DFT results

| formula | space group | measured | theory | bulk modulus B [GPa] |
|---|---|---|---|---|
| Ag1 Cu4 | No. 129 | - | DFT-r2SCAN | 144 |
| BeGeSb2 | I-42d | - | DFT-r2SCAN | 58 |
| In4SnSe8 | R3m | - | r2SCAN+rVV10 | 48 |
| spiroffite-type Co₂Te₃O₈ | - | bulk modulus 40 GPa (powder, synchrotron X-ray diffraction in neon) | DFT-r2SCAN | 54 |
| Ba6Al2O8(O2) | I4/m | - | r2SCAN+rVV10 | 75 |
| Cd1 N1 Sc3 | No. 221 | - | DFT-r2SCAN | 111 |
| sodium zinc phosphate | No. 14 | - | r2SCAN+rVV10 | 55 |
| Ga6 Sc5 Zr5 | No. 38 | - | DFT-r2SCAN | 97 |
| Na8 Sb4 Sn1 | No. 227 | - | r2SCAN+rVV10 | 22 |
| Al3 Pu2 Si4 | No. 64 | - | DFT-r2SCAN | 88 |
| Na2Mg3I8 | R-3m | - | r2SCAN+rVV10 | 20 |
| Ca15 Cu16 O32 Sr1 | No. 139 | - | r2SCAN+U | 135 |
| IrGe | Pnma | - | DFT-PBEsol | 193 |
| F6 Ga1 Li1 Rb2 | No. 166 | - | DFT-r2SCAN | 47 |
| pyrochlore Lu₂V₂O₇ | No. 227 | - | r2SCAN+U+rVV10 | 224 |
| Al4 Gd4 O11 | No. 6 | - | DFT-r2SCAN | 182 |